Simulation summary

Q: What does PBEsol+DMFT at 600 K with a fixed double counting, paramagnetic give for GaNi8V (P4/m, #83) (double counting: fixed, kelvin: 600)?
A: The energy gap from paramagnetic DMFT is 0.0 eV, the DMFT quasiparticle mass enhancement m*/mb is 1.6, the coefficient of the T-linear electronic heat capacity per formula unit in DMFT is 32.5 mJ/(mol K²), the largest persistent on-site moment along one axis in the paramagnetic DMFT solution is 0.3 μ_B and the largest DMFT instantaneous on-site magnetic moment (z component) is 1.90 μ_B.

Task: estimate the PBEsol+DMFT at 600 K with J = 0.5 eV and a fixed double counting, paramagnetic result for Ti2LuSe4 (C2/m, #12) (j: 0.5, double counting: fixed, kelvin: 600).
Answer: energy gap from paramagnetic DMFT 0.0 eV, DMFT quasiparticle mass enhancement m*/mb 1.8, coefficient of the T-linear electronic heat capacity per formula unit in DMFT 32.5 mJ/(mol K²), largest persistent on-site moment along one axis in the paramagnetic DMFT solution 0.7 μ_B and largest DMFT instantaneous on-site magnetic moment (z component) 1.66 μ_B

Task: estimate the PBEsol+DMFT at 600 K, paramagnetic result for rock-salt MnO (Fm-3m, #225) (double counting: following, kelvin: 600).
Answer: energy gap from paramagnetic DMFT 3.0 eV, largest persistent on-site moment along one axis in the paramagnetic DMFT solution 4.8 μ_B and largest DMFT instantaneous on-site magnetic moment (z component) 4.85 μ_B
Measurements on MnO (Fm-3m) find a band gap of 3.6 eV.

Q: What does PBEsol+DMFT at 600 K, paramagnetic give for WFeBa2O6 (P-6m2, #187) (double counting: following, kelvin: 600)?
A: The energy gap from paramagnetic DMFT is 1.2 eV, the largest persistent on-site moment along one axis in the paramagnetic DMFT solution is 4.7 μ_B and the largest DMFT instantaneous on-site magnetic moment (z component) is 4.73 μ_B.

Task: estimate the PBEsol+DMFT at 600 K, paramagnetic result for γ-FeNaO2 (double counting: following, kelvin: 600).
Answer: energy gap from paramagnetic DMFT 3.9 eV, largest persistent on-site moment along one axis in the paramagnetic DMFT solution 4.7 μ_B and largest DMFT instantaneous on-site magnetic moment (z component) 4.69 μ_B

Q: What does PBEsol+DMFT at 600 K with a fixed double counting, paramagnetic give for Zr2CrFeGe2 (P21/m) (double counting: fixed, kelvin: 600)?
A: The energy gap from paramagnetic DMFT is 0.0 eV, the long-time local moment from DMFT is 2.7 μ_B and the instantaneous on-site magnetic moment m_inst (DMFT) is 3.22 μ_B.

Task: estimate the PBEsol+DMFT at 600 K, paramagnetic result for NiSeI (P3m1, #156) (double counting: following, kelvin: 600).
Answer: energy gap from paramagnetic DMFT 0.0 eV, DMFT quasiparticle mass enhancement m*/mb 1.3, coefficient of the T-linear electronic heat capacity per formula unit in DMFT 6.9 mJ/(mol K²), largest persistent on-site moment along one axis in the paramagnetic DMFT solution 0.2 μ_B and largest DMFT instantaneous on-site magnetic moment (z component) 1.05 μ_B

Task: estimate the PBEsol+DMFT at 600 K with a fixed double counting, paramagnetic result for Fe2Y3Si3 (Cmcm, #63) (double counting: fixed, kelvin: 600).
Answer: energy gap from paramagnetic DMFT 0.0 eV, DMFT quasiparticle mass enhancement m*/mb 1.6, coefficient of the T-linear electronic heat capacity per formula unit in DMFT 16.3 mJ/(mol K²), largest persistent on-site moment along one axis in the paramagnetic DMFT solution 0.7 μ_B and largest DMFT instantaneous on-site magnetic moment (z component) 1.96 μ_B

Task: estimate the PBEsol+DMFT at 600 K with a fixed double counting, paramagnetic result for Co2SrH6 (P63/mcm, #193).
Answer: energy gap from paramagnetic DMFT 0.0 eV, DMFT quasiparticle mass enhancement m*/mb 1.9, coefficient of the T-linear electronic heat capacity per formula unit in DMFT 41.9 mJ/(mol K²), largest DMFT instantaneous on-site magnetic moment (z component) 1.46 μ_B and largest persistent on-site moment along one axis in the paramagnetic DMFT solution 0.6 μ_B

Q: What does PBEsol+DMFT at 600 K with a fixed double counting, paramagnetic give for Co2HfSi (Fm-3m) (double counting: fixed, kelvin: 600)?
A: The energy gap from paramagnetic DMFT is 0.0 eV, the DMFT quasiparticle mass enhancement m*/mb is 1.9, the coefficient of the T-linear electronic heat capacity per formula unit in DMFT is 21.3 mJ/(mol K²), the largest persistent on-site moment along one axis in the paramagnetic DMFT solution is 0.5 μ_B and the largest DMFT instantaneous on-site magnetic moment (z component) is 1.43 μ_B.

Task: estimate the PBEsol+DMFT at 600 K with a fixed double counting, paramagnetic result for L12-ordered Pd3Co (double counting: fixed, kelvin: 600).
Answer: energy gap from paramagnetic DMFT 0.0 eV, largest persistent on-site moment along one axis in the paramagnetic DMFT solution 1.9 μ_B and largest DMFT instantaneous on-site magnetic moment (z component) 2.00 μ_B

Q: What does PBEsol+DMFT at 600 K with a fixed double counting, paramagnetic give for Ni3Sb (Pmmn)?
A: The energy gap from paramagnetic DMFT is 0.0 eV, the DMFT quasiparticle mass enhancement m*/mb is 1.5, the coefficient of the T-linear electronic heat capacity per formula unit in DMFT is 9.9 mJ/(mol K²), the largest DMFT instantaneous on-site magnetic moment (z component) is 0.97 μ_B and the largest persistent on-site moment along one axis in the paramagnetic DMFT solution is 0.1 μ_B.